Compound; Space group; Case; measured; Functional; Remark; Result
tetragonal Ag3 Ta1; P4/nmm; -; -; OFR2; -; density of states within about 0.2 eV of the Fermi energy 0.440 states/eV per atom
ZrTi2Mo; P4/mmm; -; -; MS1; -; V/N 18 Å^3/atom
hexagonal Hf3 In3 Ir1 Pd1; P-6; at the lattice parameters of Ti3IrPdIn3; -; DFT-r2SCAN; -; "avg. NN distance rNN 2.757 Å; Hf-site bond length averaged over the 12 nearest neighbours 2.933 Å"
LiNaBi2Te4; P2/m; -; -; DFT-r2SCAN; -; "length of lattice vector a 7.702 Å; lattice parameter b 4.445 Å; c lattice constant 7.787 Å; density ρ 6.320 g/cm³; avg. NN distance rNN 3.143 Å"
monoclinic O10 P2 U1 Zn2; C2/m; -; -; DFT-PBEsol; -; bulk elastic modulus 86 GPa
monoclinic Ge2 H8 N2; P2_1/c; under 2 GPa pressure; -; HSE06+D3; -; V/N 10 Å^3/atom
triclinic C5H4N2O3S2; P-1; under 1 GPa pressure; C5H4N2O3S2 (P-1) at ambient pressure: volume 11.38 Å³/atom (293 K, diffraction); rVV10; -; V/N 10 Å^3/atom
monoclinic C4H10; P2_1/c; under 2 GPa pressure; -; HISS; doubtful; reciprocal of the direction-averaged inverse hole effective mass 3.864 m_0
hexagonal As1 Fe1; P6_3/mmc; -; As1 Fe1 (Pnma): band gap 0 eV (metallic, no gap); DFT-PBEsol; not the ground state; calculated band gap Eg 0.0 eV
monoclinic Ca8 H8 Se1 Te3; C2/m; -; -; HSE12s; -; calculated lowest direct bandgap 1.952 eV
HfO2; Pmn21; +3.38% shear strain between [100] and [010]; -; DFT-PBEsol; doubtful; reciprocal of the direction-averaged inverse hole effective mass 3.384 m_0
triclinic Ag1 Ca4 Mg3 Sr4; P1; under 2 GPa pressure; -; DFT-r2SCAN; doubtful: the cells may differ in a second way, such as a distortion that only some of them made, so their differences needn't come from the stated change; "density ρ 2.728 g/cm³; avg. NN distance rNN 3.216 Å; minimum first-shell distance around Mg 2.925 Å; longest center-to-vertex distance in the Mg coordination polyhedron 3.799 Å; ΔV/V0 -12.06 %"
orthorhombic Mo2 N2 Ru1 V1; Amm2; -; -; SCAN+rVV10; doubtful: it includes the strain energy of another functional's geometry; formation enthalpy -0.3 eV atom⁻¹
tetragonal Al2 Au1 Ge1 Sr1; I4mm; under 1.5 GPa pressure; -; DFT-PBEsol; -; V/N 20 Å^3/atom
tetragonal Fe4 Ni1 Pt5; P4/mmm; under 1.5 GPa pressure; -; DFT-r2SCAN; -; net magnetization 1.5 μ_B/atom
Ta3SiC; Cmcm; -; -; DFT-HSE06; -; lowest q = 0 optical phonon frequency ν_opt (minus sign if imaginary) 104.7 cm⁻¹